C5H6N4O (P21/c): theory against experiment

Volume: calculated: r2SCAN+rVV10 8.77 Å³/atom | expt.: 9.53 Å³/atom (120 K, diffraction); 9.28 Å³/atom (100 K, diffraction)